DFT results

[r²SCAN] ordered W0.5Mo0.5N (Pmm2), uniaxially strained by -0.75% along [100]: DOS within ~0.2 eV of E_F = 0.504 states/eV per atom, mean carrier speed at the Fermi energy = 5.598 10⁵ m/s, ΔE vs. the undeformed cell = 1.041 meV atom⁻¹, uniaxial stress (tension positive) = -4.226 GPa
[PBE] fluorite-type purple gold, uniaxially strained by -1.5% along [001]: DOS within ~0.2 eV of E_F = 0.306 states/eV per atom, mean carrier speed at the Fermi energy = 10.80 10⁵ m/s, ΔE vs. the undeformed cell = 0.959 meV atom⁻¹, uniaxial stress (tension positive) = -1.083 GPa
[PBEsol] L10 PtCo (remark: not the ground state): mass density = 16.48 g/cm3, mean distance to the closest neighbouring atom = 2.611 Å, lattice parameter along the a axis = 2.656 Å, unit-cell parameter c = 3.627 Å, mean distance between the cobalt site and the 12 closest atoms = 2.626 Å [lab value: a = 2.691, c = 3.684 Å (diffraction); PtCo (phase not stated): density = 15.7 g/cm³ (X-ray density)]
[PBEsol] TiNiGe2 (Pmn2_1), uniaxially strained by -0.75% along [100]: atomic volume = 14.3 Å³/atom
[HSE06@PBE] LiAgF2 (R-3m): calculated band gap E_g = 3.38 eV
[PET-OMat-S (machine-learned potential)] Co3Ge2Se2 (R-3m): bulk modulus B = 95 GPa
[MACE-MPA-0 (machine-learned potential)] Mg6S4TeSe (R3): modulus of rigidity (Hill average) = 14.78 GPa, E_VRH = 40.06 GPa, c11 = 69.78 GPa, c12 = 43.28 GPa, c13 = 30.73 GPa, c33 = 67.32 GPa
[r²SCAN] Mn2Ir3Pt3B2 (P4mm): calculated band gap E_g = 0.00 eV
[PBEsol] InBN2 (R-3m): average electron effective mass = 1.09 m_e
[LAK] Sc2In2AlN5 (R3m), -2.25% uniaxial strain along [0001]: direction-averaged hole mass m_h (harmonic mean) = 0.682 m_e
[PBEsol] Ba2ZrSnO6 (Fm-3m), at p = 6 GPa (remark: without LO-TO splitting): ω_max(Γ) = 808 cm^-1
[PBE] rock-salt CrN (Fm-3m) (remark: not the ground state): atomic volume = 8.9 Å³/atom [lab value: volume = 8.92 Å³/atom (diffraction)]
[PBE] Hf3Mo3CN5 (P2/m): DOS within ~0.4 eV of E_F = 0.397 states/eV per atom
[PW91] Au (gold) (Fm-3m), at p = 8 GPa: DOS within ~0.2 eV of E_F = 0.272 states/eV per atom, mean carrier speed at the Fermi energy = 13.73 10⁵ m/s, intraband plasma frequency ω_p (isotropic average) = 9.178 eV, orientationally averaged ρλ figure of merit = 8.128 10⁻¹⁶ Ω m² [lab value: Au (Fm-3m) at ambient pressure: plasma energy = 9.01 eV (unscreened Drude value)]
[MACE-MPA-0 (machine-learned potential)] InAsO4 (indium(III) arsenate) (P3_121): lowest optical phonon frequency at Γ (imaginary shown as negative) = 30.15 cm^-1
[SCAN] SnSi6Ge7 (R3), +1.6% biaxial (0001) strain at constant perpendicular cell length: average electron effective mass = 0.14 m_e
[WC] ordered Ba0.5Sr0.5TiO3 (Fm-3m): formation enthalpy = -3.40 eV/atom
[vdW-DF] Ru2Pt (R32): formation enthalpy = 0.07 eV/atom
[PET-OMat-S (machine-learned potential)] Li5ScN2Te (P4/mmm): bulk modulus B = 50 GPa
[r²SCAN] IrPt (Pm-3m): DOS within ~0.2 eV of E_F = 1.451 states/eV per atom
[PBEsol] Si2CSn (Pmm2), at p = 10 GPa: lattice parameter along the a axis = 3.115 Å, cell length b = 3.868 Å, unit-cell parameter c = 5.273 Å, mass density = 4.884 g/cm3, mean distance to the closest neighbouring atom = 2.048 Å, shortest bond length from Sn to its first coordination sphere = 2.175 Å
[optB88-vdW] titania-II: direction-averaged hole mass m_h (harmonic mean) = 1.121 m_e [lab value: TiO2 (anatase, I41/amd): hole mass = 0.8 m_e (298 K)]
[r²SCAN+rVV10] Fe5Co4Ni (P4/mmm) (remark: doubtful: it includes the strain energy of another functional's geometry): formation enthalpy = -0.16 eV/atom
[SevenNet-l3i5 (machine-learned potential)] Hf2Ta3WC6 (C2): formation enthalpy = -0.66 eV/atom
[r²SCAN] wurtzite aluminum nitride (P6_3mc): lattice parameter along the a axis = 3.105 Å, unit-cell parameter c = 4.975 Å, mass density = 3.277 g/cm3, mean distance to the closest neighbouring atom = 1.887 Å [lab value: a = 3.112, c = 4.981 Å (wurtzite), density = 3.255 g/cm³]
[PBE+D3(BJ)] As (arsenic) (Cmce), at p = 2 GPa: DOS within ~0.4 eV of E_F = 0.148 states/eV per atom
[MACE-MPA-0 (machine-learned potential)] Pt2ZnAg (P4/mmm), -3% equibiaxial strain in (001): atomic volume = 15.3 Å³/atom
[vdW-DF-C09] CuIn (Imma), using the AuIn cell parameters: DOS within ~0.2 eV of E_F = 0.378 states/eV per atom, mean carrier speed at the Fermi energy = 9.534 10⁵ m/s
[PBE] ordered Cd0.5Zn0.5Se (P3m1): direction-averaged hole mass m_h (harmonic mean) = 0.225 m_e
[LDA] Cu2PbGeS4 (I-4) (remark: doubtful: it includes the strain energy of another functional's geometry): formation enthalpy = -0.34 eV/atom
[PBE] HfWTi2O8 (P-4m2): magnetic moment per atom = 0.11 μ_B/atom
[PBEsol] 2H-Si0.5Ge0.5: atomic volume = 21.2 Å³/atom